Calculated properties

Q: What does PBEsol give for KMgYN2 (P-4m2, No. 115) (3 GPa)?
A: The ΔV/V0 is -6.754 %.

Q: What does PBEsol give for InAlN2 (Pmn2_1, No. 31) (with the lattice vectors of GaAlN2)?
A: The lowest optical-branch frequency at the BZ center (negative for an imaginary mode) is 85.21 cm-1.

Task: estimate the PBEsol result for AuCdIn8 (C222, No. 21).
Answer: average volume per atom 25.1 Å³/atom

Q: What does optB88-vdW give for SiSSe (P3m1)?
A: The average volume per atom is 20.4 Å³/atom.

Q: What does PBEsol give for Co3NiSi8 (C2/m, No. 12) ((100) biaxial strain, ε = -1.5%)?
A: The distance from Co to its farthest first-shell neighbor is 2.319 Å and the εzz (z normal to the (100) plane) is 1.259 %.

Q: What does HSE06@PBE give for HfCl4 (P2/c)?
A: The theoretical direct gap Eg,dir is 5.489 eV.

Task: estimate the PBEsol result for Al3PAs2 (P6_3mc, No. 186).
Answer: effective mass of electrons 0.38 mₑ

Task: estimate the LDA result for AgCuIn2 (P4mm, No. 99).
Answer: E_f 0.07 eV per atom

Task: estimate the revTPSS result for In4GaP2Sb3 (R3m, No. 160) (uniaxially strained by +0.8% along [0001]).
Answer: theoretical bandgap energy 0.00 eV

Task: estimate the PBEsol result for cubic perovskite cesium lead tribromide.
Answer: hole conductivity effective mass (directional harmonic mean) 0.131 mₑ
When CsPbBr3 (Pnma) is measured, the hole mass is 0.24 m_e (single crystal, angle-resolved photoelectron spectroscopy).

Q: What does PBEsol give for RhCo3 (R-3m) (remark: doubtful)?
A: The average DOS within approximately ±0.2 eV of the Fermi level is 1.302 states/eV per atom and the spin polarization near the Fermi level is -39.30 %.

Q: What does rigid-ion Morse (force field) give for cubic strontium stannate (5 GPa)?
A: The average volume per atom is 13.1 Å³/atom.
In experiments on SrSnO3 (Pnma) at ambient pressure, the volume is 13.07 Å³/atom (diffraction).

Q: What does r2SCAN give for Nb3Mo3Co7 (R3m, No. 160)?
A: The average DOS within approximately ±0.4 eV of the Fermi level is 1.130 states/eV per atom.

Task: estimate the PET-OMat-S (machine-learned potential) result for CoCu3 (Fm-3m) (remark: without LO-TO splitting).
Answer: highest Γ-point phonon frequency 246 cm-1

Task: estimate the r2SCAN+D4 result for Se (selenium) (P3_121, No. 152) (remark: doubtful: it relaxed to a cell whose proportions differ from the given one's by over 8%).
Answer: average volume per atom 27.4 Å³/atom
In the lab, it shows a volume of 27.26 Å³/atom (diffraction).

Q: What does MACE-MPA-0 (machine-learned potential) give for BaSrZrSnO6 (P4/nmm, No. 129)?
A: The S-wave velocity of the polycrystalline material is 3.730 km s⁻¹ and the Debye temperature from elastic constants is 503.6 K.

Task: estimate the LDA result for PbGeBi2 (P3m1, No. 156) (remark: doubtful: it includes the strain energy of another functional's geometry).
Answer: E_f 0.25 eV per atom

Q: What does MACE-MPA-0 (machine-learned potential) give for TaVN2 (P-3m1, No. 164)?
A: The C44 is 95.38 GPa, the Poisson's ratio νH in the Hill approximation is 0.313, the polycrystalline longitudinal elastic wave velocity vl is 6.288 km s⁻¹, the S-wave velocity of the polycrystalline material is 3.279 km s⁻¹ and the Debye temperature from elastic constants is 507.8 K.

Task: estimate the rev-vdW-DF2 result for AuO2F6 (P-1) (-3% uniaxial strain along [100], other dimensions held).
Answer: total energy per atom referenced to zero strain 2.496 meV/atom and tension-positive uniaxial stress -1.162 GPa

Q: What does r2SCAN give for Hf2WMo3N6 (P3m1, No. 156) ((0001) biaxial strain, ε = -2.25%)?
A: The lattice constant a is 2.847 Å, the unit-cell parameter c is 17.49 Å, the theoretical density is 12.34 g/cc, the mean NN distance is 2.180 Å, the shortest bond length from W to its first coordination sphere is 2.172 Å and the distance from W to its farthest first-shell neighbor is 2.179 Å.

Q: What does PBE give for CuCd2GaSe4 (Cm)?
A: The E_f is -0.51 eV per atom.

Task: estimate the CHGNet 0.3.0 (machine-learned potential) result for L12 FeNi3 (Pm-3m) (+2% biaxial strain in the (001) plane, other dimensions held).
Answer: total energy per atom referenced to zero strain 6.552 meV/atom and mean in-plane stress σ∥ (positive = tensile) 5.102 GPa

Q: What does PBEsol give for WMoO6 (P4cc) (remark: doubtful)?
A: The effective mass of electrons is 0.24 mₑ.

Q: What does LDA give for Co6ZnGeC2 (P4/mmm, No. 123)?
A: The average volume per atom is 9.7 Å³/atom.